Computed values

[DFT-r2SCAN] Ni5In3 (Cmmm), (010) in-plane biaxial strain of +0.8%: average DOS within approximately ±0.2 eV of the Fermi level = 0.567 states/eV per atom, E(ε) − E(0) = 1.025 meV per atom, average of the two in-plane principal stresses (tension taken as positive) = 1.516 GPa
[DFT-PBEsol] Rb3NiO2 (P4_2/mnm): atomic volume = 23.5 Å³ per atom
[DFT-PBEsol] RhPdNi2Si2 (P4mm), fixed RhPdNi2Ge2 cell: theoretical E_gap = 0.00 eV
[AM05] Hf2MoC2N (Imm2): theoretical E_gap = 0.00 eV
[DFT-r2SCAN] La2Cu2Ag (Immm): density = 7.603 g/cm^3, average distance from each atom to its closest neighbor = 2.773 Å, lattice parameter along the a axis = 4.609 Å, cell parameter along the b axis = 5.484 Å, c-axis length = 8.862 Å, ⟨d⟩ from the Ag site to its 4 NNs = 2.738 Å
[WC] HfMnPtRh (F-43m): average DOS within approximately ±0.2 eV of the Fermi level = 0.784 states/eV per atom, ⟨vF⟩ = 4.598 10⁵ m/s, degree of spin polarisation around EF = -17.34 %, largest atomic spin magnetic moment = 3.905 μB
[DFT-r2SCAN] Ge4Si7C (P3m1): density = 3.573 g/cm^3, average distance from each atom to its closest neighbor = 2.282 Å, lattice parameter along the a axis = 3.790 Å, c-axis length = 18.65 Å, average first-shell bond length around the Ge site = 2.332 Å
[DFT-r2SCAN] La2YIn3Se6 (C2/m): density = 5.325 g/cm^3, average distance from each atom to its closest neighbor = 3.009 Å, lattice parameter along the a axis = 7.461 Å, cell parameter along the b axis = 12.91 Å, c-axis length = 8.065 Å, conventional-cell β = 107.9 degrees
[rVV10] C4H10N4O2 (P-1), at 2 GPa: atomic volume = 7.5 Å³ per atom; vs expt.: C4H10N4O2 (P-1) at ambient pressure: volume 8.77 Å³/atom (295 K, diffraction)
[DFT-PBEsol] Hf2InN (R-3m), uniaxial [11-20] strain of -1%: average DOS within approximately ±0.2 eV of the Fermi level = 0.350 states/eV per atom, E(ε) − E(0) = 1.253 meV per atom, uniaxial normal stress (compression negative) = -2.498 GPa
[DFT-PBEsol] ScTaO4 (Cmmm), uniaxial [010] strain of +1% (remark: without LO-TO splitting): highest phonon wavenumber at q = 0 (without LO–TO splitting) = 809 cm⁻¹
[DFT-r2SCAN] Ti2Pt3Ni3 (Pmmm), uniaxial [010] strain of -1% (remark: doubtful: the average over energy may be far from the value at the Fermi level itself, and can even change the other way): average DOS within approximately ±0.2 eV of the Fermi level = 0.298 states/eV per atom
[DFT-r2SCAN] Sc2Hg3Sb4 (P-43m), uniaxial [110] strain of +2.4%: theoretical E_gap = 0.48 eV
[rSCAN] Li4CoSn2S7 (C2): net magnetization = 0.21 μ_B/atom
[vdW-DF-cx] CaMgGa4 (P6/mmm) (remark: doubtful: it includes the strain energy of another functional's geometry): formation energy per atom = -0.35 eV/atom
[rev-vdW-DF2] Ti2Cl3Br3 (Amm2), (010) in-plane biaxial strain of +3%: strong-absorption edge at α = 10 × 10⁴ cm⁻¹ = 1.019 eV, R at 589 nm = 15.88 %, refractive index n (λ = 589 nm) = 2.282, extinction coefficient at 589 nm = 0.282, refractive index n (λ = 193 nm) = 1.610, extinction coefficient at 193 nm = 1.047
[MACE-MPA-0 (machine-learned potential)] CaAuGa6 (P4/mmm), +3% biaxial strain in the (001) plane: atomic volume = 21.1 Å³ per atom
[DFT-PBEsol] IrCu3Al6 (P3m1): formation energy per atom = -0.40 eV/atom
[HISS] C12H16NiO2Te8 (P-1): average DOS within approximately ±0.4 eV of the Fermi level = 0.124 states/eV per atom
[DFT-HSE06] Co3Si (Fm-3m), fixed Ru3Si cell: theoretical E_gap = 0.00 eV; vs expt.: unstrained Co3Si (phase not stated): band gap 0 eV (metallic, no gap)
[DFT-PBEsol] Co2PtPd (P4/mmm), uniaxial [001] strain of -0.5%: lattice parameter along the a axis = 2.649 Å, c-axis length = 14.56 Å, density = 13.63 g/cm^3, average distance from each atom to its closest neighbor = 2.608 Å, shortest Co–X distance (X in the first shell) = 2.604 Å, distance from cobalt to the furthest atom in its first coordination sphere = 2.649 Å
[DFT (LDA)] TeS2 (P-3m1) (remark: doubtful: it includes the strain energy of another functional's geometry): relative energy E_rel (reference: P212121 structure) = -174.5 meV per atom
[DFT-r2SCAN] MgCdC2N4 (R-3m): atomic volume = 12.1 Å³ per atom
[DFT-PBEsol] HfTiZr4Ga4 (P4/m): formation energy per atom = -0.56 eV/atom
[DFT-HSE06] MoW6Al (R-3m): B0 = 293 GPa
[WC] PtCu3Al (Imm2): theoretical E_gap = 0.00 eV
[PET-OMat-S (machine-learned potential)] ScIn3C3 (P63/mmc): B0 = 106 GPa
[PBEsol+SOC] Hf3RuRh2 (P4/mmm): average DOS within approximately ±0.2 eV of the Fermi level = 0.753 states/eV per atom
[DFT-HSE06] Cs2ReF6 (P-3m1): theoretical E_gap = 4.24 eV
[DFT-PBEsol] TiTaAl (P6_3/mmc): C33 = 344.1 GPa, C44 = 73.84 GPa, Poisson's ratio from the Hill-averaged bulk and shear moduli = 0.257, aggregate compressional wave velocity VP = 5.652 km s⁻¹, polycrystalline shear wave velocity = 3.230 km s⁻¹, elastic Debye temperature θD = 421.9 K
[DFT-PBEsol] Ni2PdCuSn4 (P-3m1): B0 = 118 GPa
[AK13] r-BN (R3m), shear strain of +3% between the [1-100] and [11-20] directions (remark: doubtful): hole effective mass (harmonic mean over directions) = 1.100 mₑ